DFT results

| Compound | Symmetry | System | Functional | Remark | Result | lab value |
|---|---|---|---|---|---|---|
| MoBO3 | R-3c | temperature: 300 | r²SCAN | without scattering by spins | lattice thermal conductivity along the most conductive direction at 300 K (BTE, r2SCAN) 34.18 W/(m·K); r2SCAN-BTE orientationally averaged lattice thermal conductivity at 300 K in the isotopically pure limit 35.40 W/(m·K); aa component of the lattice thermal conductivity tensor at 300 K (BTE with r2SCAN force constants) 34.18 W/(m·K); b-axis κ_l at T = 300 K obtained by solving the BTE with the r²SCAN functional 34.18 W/(m·K); c-axis lattice thermal conductivity at 300 K from the Boltzmann transport equation with r2SCAN 30.61 W/(m·K) | - |
| HfGeO4 | I41/amd | temperature: 300 | r²SCAN | - | lattice thermal conductivity along the most conductive direction at 300 K (BTE, r2SCAN) 14.35 W/(m·K); r2SCAN-BTE orientationally averaged lattice thermal conductivity at 300 K in the isotopically pure limit 13.04 W/(m·K); four-phonon contribution to the total scattering rate of heat-carrying phonons at 300 K (BTE, r2SCAN) 4.2 %; Λ_50 at 300 K (phonon BTE, r2SCAN) 48.9 nm; aa component of the lattice thermal conductivity tensor at 300 K (BTE with r2SCAN force constants) 12.24 W/(m·K); b-axis κ_l at T = 300 K obtained by solving the BTE with the r²SCAN functional 12.24 W/(m·K) | - |
| delafossite CuAlO2 | R-3m | temperature: 300 | r²SCAN | - | lattice thermal conductivity along the most conductive direction at 300 K (BTE, r2SCAN) 74.10 W/(m·K); r2SCAN-BTE orientationally averaged lattice thermal conductivity at 300 K in the isotopically pure limit 63.01 W/(m·K); four-phonon contribution to the total scattering rate of heat-carrying phonons at 300 K (BTE, r2SCAN) 9.8 %; Λ_50 at 300 K (phonon BTE, r2SCAN) 80.9 nm; c-axis lattice thermal conductivity at 300 K from the Boltzmann transport equation with r2SCAN 74.10 W/(m·K); κ_lat/α_linear (r2SCAN, 300 K) 9.63 MW/m | thermal conductivity = 3.5 W/(m K) (delafossite, 298 K, bulk material) |
| Co2WHfSi2 | P-4m2 | temperature: 300 | r²SCAN | - | lattice thermal conductivity along the most conductive direction at 300 K (BTE, r2SCAN) 23.96 W/(m·K); r2SCAN-BTE orientationally averaged lattice thermal conductivity at 300 K in the isotopically pure limit 23.07 W/(m·K); four-phonon contribution to the total scattering rate of heat-carrying phonons at 300 K (BTE, r2SCAN) 2.1 %; Λ_50 at 300 K (phonon BTE, r2SCAN) 122.6 nm; aa component of the lattice thermal conductivity tensor at 300 K (BTE with r2SCAN force constants) 23.96 W/(m·K); b-axis κ_l at T = 300 K obtained by solving the BTE with the r²SCAN functional 23.96 W/(m·K) | - |
| Ta2Li2TeSe3 | P3m1 | temperature: 300 | r²SCAN | - | lattice thermal conductivity along the most conductive direction at 300 K (BTE, r2SCAN) 8.28 W/(m·K); r2SCAN-BTE orientationally averaged lattice thermal conductivity at 300 K in the isotopically pure limit 6.12 W/(m·K); four-phonon contribution to the total scattering rate of heat-carrying phonons at 300 K (BTE, r2SCAN) 6.9 %; Λ_50 at 300 K (phonon BTE, r2SCAN) 26.7 nm; aa component of the lattice thermal conductivity tensor at 300 K (BTE with r2SCAN force constants) 8.28 W/(m·K); b-axis κ_l at T = 300 K obtained by solving the BTE with the r²SCAN functional 8.28 W/(m·K) | - |
| VCu2LiSe4 | P-42m | temperature: 300 | r²SCAN | - | lattice thermal conductivity along the most conductive direction at 300 K (BTE, r2SCAN) 8.31 W/(m·K); r2SCAN-BTE orientationally averaged lattice thermal conductivity at 300 K in the isotopically pure limit 7.12 W/(m·K); four-phonon contribution to the total scattering rate of heat-carrying phonons at 300 K (BTE, r2SCAN) 20.6 %; Λ_50 at 300 K (phonon BTE, r2SCAN) 107.8 nm; aa component of the lattice thermal conductivity tensor at 300 K (BTE with r2SCAN force constants) 8.31 W/(m·K); b-axis κ_l at T = 300 K obtained by solving the BTE with the r²SCAN functional 8.31 W/(m·K) | - |
| WTa2Dy2CaN6 | C2221 | - | r²SCAN | - | lattice thermal conductivity along the most conductive direction at 300 K (BTE, r2SCAN) 29.82 W/(m·K) | - |
| B2AsP | P-4m2 | temperature: 300 | r2SCAN+rVV10 | - | lattice thermal conductivity along the most conductive direction at 300 K (BTE, r2SCAN) 450.31 W/(m·K); r2SCAN-BTE orientationally averaged lattice thermal conductivity at 300 K in the isotopically pure limit 447.75 W/(m·K); four-phonon contribution to the total scattering rate of heat-carrying phonons at 300 K (BTE, r2SCAN) 4.5 %; Λ_50 at 300 K (phonon BTE, r2SCAN) 742.7 nm; aa component of the lattice thermal conductivity tensor at 300 K (BTE with r2SCAN force constants) 450.31 W/(m·K); b-axis κ_l at T = 300 K obtained by solving the BTE with the r²SCAN functional 450.31 W/(m·K) | - |
| lutetium monochloride (LuCl) | P-6m2 | temperature: 300 | r²SCAN | without scattering by electrons; metallic, and in good metals electrons carry most of the heat; the lattice part leaves out scattering by electrons, so may be too high | lattice thermal conductivity along the most conductive direction at 300 K (BTE, r2SCAN) 4.02 W/(m·K); r2SCAN-BTE orientationally averaged lattice thermal conductivity at 300 K in the isotopically pure limit 3.28 W/(m·K); aa component of the lattice thermal conductivity tensor at 300 K (BTE with r2SCAN force constants) 4.02 W/(m·K); b-axis κ_l at T = 300 K obtained by solving the BTE with the r²SCAN functional 4.02 W/(m·K); c-axis lattice thermal conductivity at 300 K from the Boltzmann transport equation with r2SCAN 1.75 W/(m·K) | - |
| ZnCdAs4 | F222 | temperature: 300 | r2SCAN+rVV10 | - | lattice thermal conductivity along the most conductive direction at 300 K (BTE, r2SCAN) 4.85 W/(m·K); r2SCAN-BTE orientationally averaged lattice thermal conductivity at 300 K in the isotopically pure limit 3.88 W/(m·K); four-phonon contribution to the total scattering rate of heat-carrying phonons at 300 K (BTE, r2SCAN) 8.7 %; Λ_50 at 300 K (phonon BTE, r2SCAN) 63.2 nm; aa component of the lattice thermal conductivity tensor at 300 K (BTE with r2SCAN force constants) 3.54 W/(m·K); b-axis κ_l at T = 300 K obtained by solving the BTE with the r²SCAN functional 3.16 W/(m·K) | - |
| Be4SeO7 | F-43m | temperature: 300 | r²SCAN | - | lattice thermal conductivity along the most conductive direction at 300 K (BTE, r2SCAN) 50.37 W/(m·K); r2SCAN-BTE orientationally averaged lattice thermal conductivity at 300 K in the isotopically pure limit 51.64 W/(m·K); four-phonon contribution to the total scattering rate of heat-carrying phonons at 300 K (BTE, r2SCAN) 5.1 %; Λ_50 at 300 K (phonon BTE, r2SCAN) 109.0 nm; aa component of the lattice thermal conductivity tensor at 300 K (BTE with r2SCAN force constants) 50.37 W/(m·K); b-axis κ_l at T = 300 K obtained by solving the BTE with the r²SCAN functional 50.37 W/(m·K) | - |
| Li2CuVSe2S2 | Cmm2 | temperature: 300 | r²SCAN | - | lattice thermal conductivity along the most conductive direction at 300 K (BTE, r2SCAN) 9.74 W/(m·K); r2SCAN-BTE orientationally averaged lattice thermal conductivity at 300 K in the isotopically pure limit 5.07 W/(m·K); four-phonon contribution to the total scattering rate of heat-carrying phonons at 300 K (BTE, r2SCAN) 25.1 %; Λ_50 at 300 K (phonon BTE, r2SCAN) 58.4 nm; aa component of the lattice thermal conductivity tensor at 300 K (BTE with r2SCAN force constants) 2.82 W/(m·K); b-axis κ_l at T = 300 K obtained by solving the BTE with the r²SCAN functional 2.42 W/(m·K) | - |
| zincblende boron phosphide | F-43m | temperature: 300 | r2SCAN+rVV10 | - | lattice thermal conductivity along the most conductive direction at 300 K (BTE, r2SCAN) 481.61 W/(m·K); r2SCAN-BTE orientationally averaged lattice thermal conductivity at 300 K in the isotopically pure limit 537.44 W/(m·K); four-phonon contribution to the total scattering rate of heat-carrying phonons at 300 K (BTE, r2SCAN) 2.1 %; Λ_50 at 300 K (phonon BTE, r2SCAN) 627.9 nm; aa component of the lattice thermal conductivity tensor at 300 K (BTE with r2SCAN force constants) 481.61 W/(m·K); b-axis κ_l at T = 300 K obtained by solving the BTE with the r²SCAN functional 481.61 W/(m·K) | thermal conductivity = 350 W/(m K) (300 K) |
| sulvanite-type copper vanadium telluride | - | temperature: 300 | r²SCAN | - | lattice thermal conductivity along the most conductive direction at 300 K (BTE, r2SCAN) 6.39 W/(m·K); r2SCAN-BTE orientationally averaged lattice thermal conductivity at 300 K in the isotopically pure limit 6.53 W/(m·K); four-phonon contribution to the total scattering rate of heat-carrying phonons at 300 K (BTE, r2SCAN) 12.2 %; Λ_50 at 300 K (phonon BTE, r2SCAN) 98.7 nm; aa component of the lattice thermal conductivity tensor at 300 K (BTE with r2SCAN force constants) 6.39 W/(m·K); b-axis κ_l at T = 300 K obtained by solving the BTE with the r²SCAN functional 6.39 W/(m·K) | - |
| TlCuHfTe3 | Pnma | - | r2SCAN+rVV10 | - | lattice thermal conductivity along the most conductive direction at 300 K (BTE, r2SCAN) 1.22 W/(m·K) | - |
| Sn2As5 | C2/m | temperature: 300 | r²SCAN | - | lattice thermal conductivity along the most conductive direction at 300 K (BTE, r2SCAN) 17.13 W/(m·K); r2SCAN-BTE orientationally averaged lattice thermal conductivity at 300 K in the isotopically pure limit 7.79 W/(m·K); four-phonon contribution to the total scattering rate of heat-carrying phonons at 300 K (BTE, r2SCAN) 9.6 %; Λ_50 at 300 K (phonon BTE, r2SCAN) 48.2 nm; aa component of the lattice thermal conductivity tensor at 300 K (BTE with r2SCAN force constants) 3.54 W/(m·K); b-axis κ_l at T = 300 K obtained by solving the BTE with the r²SCAN functional 17.13 W/(m·K) | - |
| double perovskite Sr2AlTaO6 | Fm-3m | temperature: 300 | r²SCAN | - | lattice thermal conductivity along the most conductive direction at 300 K (BTE, r2SCAN) 9.44 W/(m·K); r2SCAN-BTE orientationally averaged lattice thermal conductivity at 300 K in the isotopically pure limit 9.46 W/(m·K); four-phonon contribution to the total scattering rate of heat-carrying phonons at 300 K (BTE, r2SCAN) 15.4 %; Λ_50 at 300 K (phonon BTE, r2SCAN) 7.0 nm; aa component of the lattice thermal conductivity tensor at 300 K (BTE with r2SCAN force constants) 9.44 W/(m·K); b-axis κ_l at T = 300 K obtained by solving the BTE with the r²SCAN functional 9.44 W/(m·K) | - |
| KInSb3P | P21/m | - | r²SCAN | - | lattice thermal conductivity along the most conductive direction at 300 K (BTE, r2SCAN) 4.30 W/(m·K) | - |
| chalcopyrite zinc germanium nitride | - | temperature: 300 | r2SCAN+rVV10 | - | lattice thermal conductivity along the most conductive direction at 300 K (BTE, r2SCAN) 73.48 W/(m·K); r2SCAN-BTE orientationally averaged lattice thermal conductivity at 300 K in the isotopically pure limit 74.79 W/(m·K); four-phonon contribution to the total scattering rate of heat-carrying phonons at 300 K (BTE, r2SCAN) 4.0 %; Λ_50 at 300 K (phonon BTE, r2SCAN) 328.2 nm; aa component of the lattice thermal conductivity tensor at 300 K (BTE with r2SCAN force constants) 65.37 W/(m·K); b-axis κ_l at T = 300 K obtained by solving the BTE with the r²SCAN functional 65.37 W/(m·K) | - |
| molybdenite (molybdenum disulphide) | P63/mmc | - | r2SCAN+rVV10 | - | lattice thermal conductivity along the most conductive direction at 300 K (BTE, r2SCAN) 100.12 W/(m·K); increase in lattice thermal conductivity on isotopic purification at 300 K (dispersion-corrected r2SCAN) 19.7 % | - |
| GaIrTeO6 | P42nm | temperature: 300 | r²SCAN | without scattering by electrons | lattice thermal conductivity along the most conductive direction at 300 K (BTE, r2SCAN) 26.71 W/(m·K); r2SCAN-BTE orientationally averaged lattice thermal conductivity at 300 K in the isotopically pure limit 22.83 W/(m·K); aa component of the lattice thermal conductivity tensor at 300 K (BTE with r2SCAN force constants) 20.44 W/(m·K); b-axis κ_l at T = 300 K obtained by solving the BTE with the r²SCAN functional 20.44 W/(m·K); c-axis lattice thermal conductivity at 300 K from the Boltzmann transport equation with r2SCAN 26.71 W/(m·K) | - |
| Sn4GaInK2 | Cc | temperature: 300 | r2SCAN+rVV10 | - | lattice thermal conductivity along the most conductive direction at 300 K (BTE, r2SCAN) 1.43 W/(m·K); r2SCAN-BTE orientationally averaged lattice thermal conductivity at 300 K in the isotopically pure limit 1.29 W/(m·K); four-phonon contribution to the total scattering rate of heat-carrying phonons at 300 K (BTE, r2SCAN) 8.6 %; Λ_50 at 300 K (phonon BTE, r2SCAN) 66.8 nm; aa component of the lattice thermal conductivity tensor at 300 K (BTE with r2SCAN force constants) 1.43 W/(m·K); b-axis κ_l at T = 300 K obtained by solving the BTE with the r²SCAN functional 1.26 W/(m·K) | - |
| TiGe2O6 | P42/mnm | temperature: 300, grain: 20 | r²SCAN | - | lattice thermal conductivity along the most conductive direction at 300 K (BTE, r2SCAN) 20.27 W/(m·K); r2SCAN-BTE orientationally averaged lattice thermal conductivity at 300 K in the isotopically pure limit 17.79 W/(m·K); four-phonon contribution to the total scattering rate of heat-carrying phonons at 300 K (BTE, r2SCAN) 4.2 %; Λ_50 at 300 K (phonon BTE, r2SCAN) 47.1 nm; aa component of the lattice thermal conductivity tensor at 300 K (BTE with r2SCAN force constants) 15.92 W/(m·K); b-axis κ_l at T = 300 K obtained by solving the BTE with the r²SCAN functional 15.92 W/(m·K) | - |
| InAl3Sb4 | P-43m | temperature: 300 | r2SCAN+rVV10 | - | lattice thermal conductivity along the most conductive direction at 300 K (BTE, r2SCAN) 20.92 W/(m·K); r2SCAN-BTE orientationally averaged lattice thermal conductivity at 300 K in the isotopically pure limit 21.18 W/(m·K); four-phonon contribution to the total scattering rate of heat-carrying phonons at 300 K (BTE, r2SCAN) 15.9 %; Λ_50 at 300 K (phonon BTE, r2SCAN) 293.0 nm; aa component of the lattice thermal conductivity tensor at 300 K (BTE with r2SCAN force constants) 20.92 W/(m·K); b-axis κ_l at T = 300 K obtained by solving the BTE with the r²SCAN functional 20.92 W/(m·K) | - |
| ScYTe2Se2 | P21 | temperature: 300 | r²SCAN | - | lattice thermal conductivity along the most conductive direction at 300 K (BTE, r2SCAN) 1.02 W/(m·K); r2SCAN-BTE orientationally averaged lattice thermal conductivity at 300 K in the isotopically pure limit 0.79 W/(m·K); four-phonon contribution to the total scattering rate of heat-carrying phonons at 300 K (BTE, r2SCAN) 9.7 %; Λ_50 at 300 K (phonon BTE, r2SCAN) 4.6 nm; aa component of the lattice thermal conductivity tensor at 300 K (BTE with r2SCAN force constants) 0.81 W/(m·K); b-axis κ_l at T = 300 K obtained by solving the BTE with the r²SCAN functional 0.56 W/(m·K) | - |
| 2H-tungsten sulfoselenide | P63mc | temperature: 300 | r2SCAN+rVV10 | - | lattice thermal conductivity along the most conductive direction at 300 K (BTE, r2SCAN) 87.58 W/(m·K); r2SCAN-BTE orientationally averaged lattice thermal conductivity at 300 K in the isotopically pure limit 64.06 W/(m·K); four-phonon contribution to the total scattering rate of heat-carrying phonons at 300 K (BTE, r2SCAN) 2.3 %; Λ_50 at 300 K (phonon BTE, r2SCAN) 225.4 nm; aa component of the lattice thermal conductivity tensor at 300 K (BTE with r2SCAN force constants) 87.58 W/(m·K); b-axis κ_l at T = 300 K obtained by solving the BTE with the r²SCAN functional 87.58 W/(m·K) | - |
| Os3GaAlSi3 | P-1 | temperature: 300 | r²SCAN | - | lattice thermal conductivity along the most conductive direction at 300 K (BTE, r2SCAN) 8.96 W/(m·K); r2SCAN-BTE orientationally averaged lattice thermal conductivity at 300 K in the isotopically pure limit 8.24 W/(m·K); four-phonon contribution to the total scattering rate of heat-carrying phonons at 300 K (BTE, r2SCAN) 3.2 %; Λ_50 at 300 K (phonon BTE, r2SCAN) 77.0 nm; aa component of the lattice thermal conductivity tensor at 300 K (BTE with r2SCAN force constants) 8.24 W/(m·K); b-axis κ_l at T = 300 K obtained by solving the BTE with the r²SCAN functional 8.02 W/(m·K) | - |
| W2TeSeS2 | Pm | temperature: 300 | r2SCAN+rVV10 | - | lattice thermal conductivity along the most conductive direction at 300 K (BTE, r2SCAN) 53.13 W/(m·K); r2SCAN-BTE orientationally averaged lattice thermal conductivity at 300 K in the isotopically pure limit 33.93 W/(m·K); four-phonon contribution to the total scattering rate of heat-carrying phonons at 300 K (BTE, r2SCAN) 2.1 %; Λ_50 at 300 K (phonon BTE, r2SCAN) 171.3 nm; aa component of the lattice thermal conductivity tensor at 300 K (BTE with r2SCAN force constants) 40.92 W/(m·K); b-axis κ_l at T = 300 K obtained by solving the BTE with the r²SCAN functional 53.13 W/(m·K) | - |
| Rb2PtSe2 | Immm | temperature: 300 | r2SCAN+rVV10 | - | lattice thermal conductivity along the most conductive direction at 300 K (BTE, r2SCAN) 5.06 W/(m·K); r2SCAN-BTE orientationally averaged lattice thermal conductivity at 300 K in the isotopically pure limit 2.76 W/(m·K); four-phonon contribution to the total scattering rate of heat-carrying phonons at 300 K (BTE, r2SCAN) 12.3 %; Λ_50 at 300 K (phonon BTE, r2SCAN) 18.6 nm; aa component of the lattice thermal conductivity tensor at 300 K (BTE with r2SCAN force constants) 1.63 W/(m·K); b-axis κ_l at T = 300 K obtained by solving the BTE with the r²SCAN functional 1.47 W/(m·K) | - |
| Pt5Pd3Se8 | P-4 | temperature: 300, grain: 50 | r²SCAN | - | lattice thermal conductivity along the most conductive direction at 300 K (BTE, r2SCAN) 12.59 W/(m·K); r2SCAN-BTE orientationally averaged lattice thermal conductivity at 300 K in the isotopically pure limit 12.29 W/(m·K); four-phonon contribution to the total scattering rate of heat-carrying phonons at 300 K (BTE, r2SCAN) 10.6 %; Λ_50 at 300 K (phonon BTE, r2SCAN) 168.0 nm; aa component of the lattice thermal conductivity tensor at 300 K (BTE with r2SCAN force constants) 12.59 W/(m·K); b-axis κ_l at T = 300 K obtained by solving the BTE with the r²SCAN functional 12.59 W/(m·K) | - |
| MgBeSe2 | I-42d | temperature: 300 | r2SCAN+rVV10 | - | lattice thermal conductivity along the most conductive direction at 300 K (BTE, r2SCAN) 19.29 W/(m·K); r2SCAN-BTE orientationally averaged lattice thermal conductivity at 300 K in the isotopically pure limit 20.34 W/(m·K); four-phonon contribution to the total scattering rate of heat-carrying phonons at 300 K (BTE, r2SCAN) 7.8 %; Λ_50 at 300 K (phonon BTE, r2SCAN) 108.1 nm; aa component of the lattice thermal conductivity tensor at 300 K (BTE with r2SCAN force constants) 19.29 W/(m·K); b-axis κ_l at T = 300 K obtained by solving the BTE with the r²SCAN functional 19.29 W/(m·K) | - |
| AlBe3N3 | P63/mmc | temperature: 300, grain: 20 | r²SCAN | - | lattice thermal conductivity along the most conductive direction at 300 K (BTE, r2SCAN) 27.62 W/(m·K); r2SCAN-BTE orientationally averaged lattice thermal conductivity at 300 K in the isotopically pure limit 24.10 W/(m·K); four-phonon contribution to the total scattering rate of heat-carrying phonons at 300 K (BTE, r2SCAN) 5.0 %; Λ_50 at 300 K (phonon BTE, r2SCAN) 15.7 nm; aa component of the lattice thermal conductivity tensor at 300 K (BTE with r2SCAN force constants) 27.62 W/(m·K); b-axis κ_l at T = 300 K obtained by solving the BTE with the r²SCAN functional 27.62 W/(m·K) | - |